- AlCu2InO4 in No. 164: PBE volume 12 Å³/atom
- PrSbTe in P4/nmm: PBE volume 30 Å³/atom
- AuNiPdSn in No. 156: PBEsol volume 18 Å³/atom
- AlN in No. 216: PBE volume 11 Å³/atom; vs experiment: AlN (P63mc): volume = 10.43 Å³/atom (diffraction)